According to optB88-vdW, ScZrSnC (P-6m2) has a computed band gap of 0.00 eV.
Experiment gives unstrained Ag3PS4 (Pmn21) an optical gap of 2.43 eV (at room temperature, by diffuse reflectance). According to DFT-PBEsol, Ag3PS4 (P-43m) (+1% biaxial strain in the (111) plane) has a computed band gap of 0.00 eV.
At the AM05 level, Cd4BeTe5 (cadmium beryllium telluride) (R3m, No. 160) (uniaxially strained by -1% along [0001]) shows a computed band gap of 0.91 eV.
At the DFT-HSE06 level, intermetallic Al4AuCu (I422, No. 97) shows a computed band gap of 0.00 eV.
At the DFT-HSE06 level, Ba2Sr2P2O (I4/mmm, No. 139) (+2% biaxial (001) strain at constant perpendicular cell length) shows a computed band gap of 1.33 eV.
According to DD-r²SCANH, ordered YInSe1.5S1.5 (Cm, No. 8) has a computed band gap of 2.01 eV.
According to rMGGAC, InAl3N3P (Pm, No. 6) (-2.25% biaxial (001) strain at constant perpendicular cell length) has a computed band gap of 0.66 eV.
As measured, LiNb3O8 (P21/c) at ambient pressure has a band gap of 3.89 eV (powder, optical absorption edge). At the DFT-HSE06 level, LiNb3O8 (lithium triniobate) (Cm, No. 8) (external pressure of 2 GPa) shows a computed band gap of 3.87 eV.
According to DFT-r2SCAN, BaZn2GeGa (I4mm) has a computed band gap of 0.00 eV.
At the DFT-r2SCAN level, ScIn3O6 (R3) shows a computed band gap of 2.78 eV.
At the DFT-HSE06 level, intermetallic NbZn2Ga (P4/mmm, No. 123) (uniaxially strained by -1.5% along [100]) shows a computed band gap of 0.00 eV.
According to DFT-HSE06, Sr2ScO3Cl (P4/nmm, No. 129) (uniaxially strained by -1.5% along [110]) has a computed band gap of 5.46 eV.